First-principles data

| Compound | Space group | Case | Method | Remark | Result | lab value |
|---|---|---|---|---|---|---|
| BaTiO3 | P21/m | (001) surface, 12.6 Å film | vdW-DF | - | conduction band minimum below the vacuum level 1.08 eV | BaTiO3 (P4mm): electron affinity 3.82 eV |
| MgCo6GaC2 | Fm-3m | neutral C vacancy, 40-atom cell | r2SCAN+rVV10 | - | DOS near EF (about ±0.4 eV) 0.607 states/eV per atom; spin polarization near the Fermi level -20.92 %; total spin moment ms of the cell 24.86 Bohr magnetons; largest atomic spin magnetic moment 1.601 Bohr magnetons | - |
| discandium trisulfide | #70 | (001) face, slab thickness = 5.5 Å | LDA | - | ionization potential (IP) 5.57 eV | - |
| CdHgO₂ | #59 | - | PBEsol+D3(BJ) | - | DOS near EF (about ±0.4 eV) 0.307 states/eV per atom | - |
| CsTiSeS₂ | #2 | (100) face, slab thickness = 10.8 Å | r2SCAN | - | γ_surf 0.28 J m-2 | - |
| CdZn2Te3 | Cmc21 | (100) surface, 19.7 Å film | HSEsol | - | calculated band gap 2.19 eV | - |
| 6R-tantalum(IV) selenide | - | substitutional strontium impurity at the tantalum site (site 1 of 2), on 1 of 8 sublattice sites | optPBE-vdW | doubtful: it includes the strain energy of another functional's geometry | ΔE_sub 0.45 eV | - |
| Ba₂ThS₆ | #137 | (100) face, slab thickness = 10.9 Å | r2SCAN+SOC | - | ionization potential (IP) 4.50 eV | - |
| Cu₂BiInSe₄ | #121 | neutral selenium monovacancy, 32-atom supercell, referenced to the pure elements | HSE06 | doubtful: it includes the strain energy of another functional's geometry | defect formation energy 1.67 eV | - |
| La₂Ru₂Ga₂C | - | (100) film, thickness ≈ 13 Å, indices referred to the ordered cell, Si substituted for the outermost Ga | r2SCAN | - | calculated band gap 0.00 eV | - |
| HoCuS₂ | #62 | - | MACE-MPA-0 (machine-learned potential) | not the ground state | V/N 20.7 A^3/atom | volume 20.76 Å³/atom (diffraction) |
| CoAg₂Cu₃ | #164 | (112̄0) face, slab thickness = 8.0 Å | r2SCAN | - | magnetic moment 0.32 μB/atom | - |
| Hf₃VC₄ | #221 | neutral carbon monovacancy (next to 6 Hf), supercell of 32 atoms | r2SCAN | - | DOS near EF (about ±0.4 eV) 0.386 states/eV per atom | - |
| Y₃CuAl₅ | #189 | - | vdW-DF3-opt1 | doubtful: it includes the strain energy of another functional's geometry | E_f -0.54 eV per atom | - |
| Ca₃Cu₂Zn₂P₄ | #164 | neutral phosphorus monovacancy (3-fold site), 33-atom supercell, referenced to the pure elements | vdW-DF3-opt2 | doubtful: it includes the strain energy of another functional's geometry | defect formation energy 4.09 eV | - |
| Ti₃Mo₃Al₂ | #155 | - | SevenNet-0 (machine-learned potential) | - | bulk elastic modulus 173 GPa | - |
| BaSrZnAl | #160 | (112̄0) face, slab thickness = 6.7 Å | HSE06 | - | DOS near EF (about ±0.2 eV) 0.939 states/eV per atom | - |
| Sc₃Mo₄ | #139 | (101) face, slab thickness = 9.4 Å | HISS | - | calculated band gap 0.00 eV | - |
| Sr₂RhPt₃Si₄ | #115 | neutral interstitial platinum, 30-atom supercell, referenced to the pure elements | r2SCAN+SOC | doubtful: it includes the strain energy of another functional's geometry | defect formation energy 1.72 eV | - |
| TaNbAs2Se2 | C2/c | - | PET-OMat-S (machine-learned potential) | - | θD^el 322.2 K | - |
| Sr₂Au₃CuGa₄ | #21 | substitutional germanium impurity at the gallium site (site 1 of 3), on 1 of 12 sublattice sites | PBEsol | - | DOS near EF (about ±0.4 eV) 0.429 states/eV per atom | - |
| Cs₂RuCl₂Br₄ | #139 | neutral hydrogen interstitial, 36-atom supercell, referenced to the pure elements | LDA | doubtful: it includes the strain energy of another functional's geometry | defect formation energy -0.18 eV | - |
| Nb7V | I4/mmm | neutral Nb vacancy (next to 13 Nb and 1 V), 32-atom cell | vdW-DF2 | - | DOS near EF (about ±0.4 eV) 1.436 states/eV per atom | - |
| Y3Pd3Zn2Cd | Amm2 | - | r2SCAN | - | DOS near EF (about ±0.4 eV) 0.638 states/eV per atom; alloy formation enthalpy from the P6̄2m parent compounds YPdZn and YPdCd 1.233 meV per atom | - |